r2SCAN+rVV10 run on triclinic Ga2MgSeTe3 [P1] finished: elastic stiffness C45 = -0.5 GPa, elastic stiffness C46 = -0.1 GPa, elastic stiffness C56 = 0.9 GPa
r2SCAN run on triclinic AgAu12In6 [P-1] finished: mean Ag Bader volume = 15.3 Å^3, mean Au Bader volume = 21.2 Å^3, mean In Bader volume = 18.3 Å^3
r2SCAN run on monoclinic In5Te [Cm] finished: hyperbolic window width = 0.00 eV, mean imaginary dielectric constant ε₂ due to interband transitions at wavelengths of 800 to 2500 nm = 63
r2SCAN+U run on monoclinic Fe2Na3O6Pd [C2/m] finished: electron effective mass mn* (density of states) = 22 m_0, effective density of states in the conduction band at room temperature = 2.7e+21 cm⁻³, separation between the lowest conduction band and the next one of the same spin = 0.00 eV, hole effective mass = 24 m_0, mdh* = 25 m_0, effective density of states in the valence band at room temperature = 3.2e+21 cm⁻³
r2SCAN+rVV10 run on triclinic C12H10Br4 [P-1] finished: elastic stiffness C45 = 1.1 GPa, elastic stiffness C46 = 0.0 GPa, elastic stiffness C56 = -0.1 GPa
r2SCAN run on orthorhombic SnY2Zn3 [Pmm2] finished: electronic density of states at the Fermi level N(EF) = 0.62 per eV per atom
r2SCAN run on tetragonal N11Pr3Si6 [P4bm] finished: hole effective mass in the ab plane = 2.2 m_0, mh* along c = 0.95 m_0
r2SCAN run on tetragonal Ag4Ba5Mg [P4/mmm] finished: ρλ along the worst axis = 18.4 ×10⁻¹⁶ Ω m²
r2SCAN+rVV10 run on rhombohedral MnTa3Te8 [R3m] finished: Te 5p electron count per atom (filled states) = 4.3, mean energy of the filled tellurium 5p states measured from the Fermi level = -2.93 eV
r2SCAN run on rhombohedral F6Na2PbSr [R3] finished: ΔEf = -3.16 eV atom⁻¹
r2SCAN+rVV10 run on C6H4Cl2CoN2 [Pnma] finished: net spin moment = 0.20 μB per atom
r2SCAN + spin-orbit coupling run on AgC2O2 [P21/c] finished: energy separation of the spin-split valence bands = 0.00 meV, linear-in-k valence-band spin-splitting parameter = 0.00 eV Å, conduction-band spin splitting = 0.00 meV, k-linear conduction-band spin-splitting coefficient = 0.00 eV Å
r2SCAN run on tetragonal BaMg2SiZn [I4mm] finished: lightness in the CIE L*a*b* color space = 78, a* = 3, CIELAB b* = 4, chroma C* = 5
r2SCAN run on Re2P5 [P-1] finished: me* = 2.20 m_0
r2SCAN run on monoclinic GaGe2Ni8 [C2/m] finished: absorption cross section per unit volume of a small sphere in water from 400 to 700 nm = 22 μm²/μm³, absorption cross section per unit volume of a small sphere in water from 700 to 1350 nm = 5.0 μm²/μm³
r2SCAN run on hexagonal Ge2In3MnY3 [P-62m] finished: EFG tensor eigenvalue Vzz for Y = -1.79 ×10²¹ V/m², EFG asymmetry (Y) = 0.57, EFG tensor eigenvalue Vzz for Mn = -0.48 ×10²¹ V/m², EFG asymmetry (Mn) = 0.00, magnitude of e²qQ/h at the Mn site = 3.84 MHz, highest-frequency Mn NQR line = 1.15 MHz
r2SCAN+rVV10 run on hexagonal SrZn [P6_3/mmc] finished: ρλ along the worst axis = 27.2 ×10⁻¹⁶ Ω m², spin polarization of the current = 17 %
r2SCAN run on ScMgAgSn [Pmmm] finished: interband ε2 at 0.5 eV = 37, interband ε2 at 0.75 eV = 23, interband ε2 at 1 eV = 19, interband ε2 at 1.25 eV = 16, interband ε2 at 1.5 eV = 17, interband ε2 at 2 eV = 18
r2SCAN run on Mg6PdPt5 [Cmmm] finished: ρλ along the worst axis = 15.9 ×10⁻¹⁶ Ω m²
r2SCAN+rVV10 run on rhombohedral Cu3Fr3Sb2 [R-3m] finished: theoretical lowest direct bandgap = 1.41 eV, theoretical band gap with SOC = 1.41 eV, theoretical Eg^dir (with SOC) = 1.41 eV
r2SCAN + spin-orbit coupling run on orthorhombic Fe14VZn [Cmmm] finished: mL(V) with spins along the c direction = -0.025 μ_B, V orbital moment for magnetization along the b axis = -0.025 μ_B
r2SCAN run on monoclinic Al5Zn7 [C2/m] finished: mean net atomic charge of Zn from Bader analysis = -0.37 e, mean net atomic charge of Al from Bader analysis = 0.51 e
r2SCAN run on orthorhombic La2PdSn [Amm2] (remark: metallic, and in good metals electrons carry most of the heat) finished: Pugh ratio (K/G) = 2.76, longitudinal speed of sound = 3.53 km s⁻¹, transverse acoustic velocity = 1.74 km s⁻¹, average sound speed v_avg = 1.96 km s⁻¹, Debye temperature (ΘD) = 189 K, minimum phonon thermal conductivity = 0.41 W/(m K)
r2SCAN+U run on CuFe5O8 [F-43m] finished: net spin moment = 1.07 μB per atom [experiment: Cu0.5Fe2.5O4 (alloy, Fd-3m): saturation moment per atom 0.7 μB (saturation magnetization at 10 K)]
r2SCAN run on rhombohedral AcLi2O6Pu [R-3] finished: minimum lithium–oxygen bond distance d_min = 1.96 Å, minimum plutonium–oxygen bond distance d_min = 2.00 Å, minimum actinium–oxygen bond distance d_min = 2.51 Å
r2SCAN run on orthorhombic BeNa2S2 [Ibam] finished: EFG tensor eigenvalue Vzz for Na = -0.63 ×10²¹ V/m², EFG asymmetry (Na) = 0.43, magnitude of e²qQ/h at the Na site = 1.60 MHz, highest-frequency Na NQR line = 0.823 MHz, EFG tensor eigenvalue Vzz for Be = 0.006 ×10²¹ V/m², EFG asymmetry (Be) = 0.54
r2SCAN + spin-orbit coupling run on rhombohedral F6GaIn2Tl [R-3] finished: energy separation of the spin-split valence bands = 0.00 meV, linear-in-k valence-band spin-splitting parameter = 0.00 eV Å, conduction-band spin splitting = 0.00 meV, k-linear conduction-band spin-splitting coefficient = 0.00 eV Å
r2SCAN+rVV10 run on triclinic C8H7BaNO5 [P-1] finished: me* = 2.70 m_0
r2SCAN run on rhombohedral Au2Ca2Zn15 [R-3m] finished: distance between nearest zinc atoms = 2.56 Å, minimum gold–zinc bond distance d_min = 2.70 Å, minimum calcium–gold bond distance d_min = 3.01 Å
HSE06 run on rhombohedral CaCs2O6Se2 [R-3m] finished: theoretical lowest direct bandgap = 5.97 eV, theoretical band gap with SOC = 5.86 eV
r2SCAN run on triclinic Gd4O12Zr3 [P1] finished: mean Gd Bader volume = 14.4 Å^3, mean Zr Bader volume = 10.3 Å^3, mean O Bader volume = 14.0 Å^3
r2SCAN+rVV10 run on tetragonal Cd3Mn2Te5 [I-4m2] finished: net spin moment = 0.00 μB per atom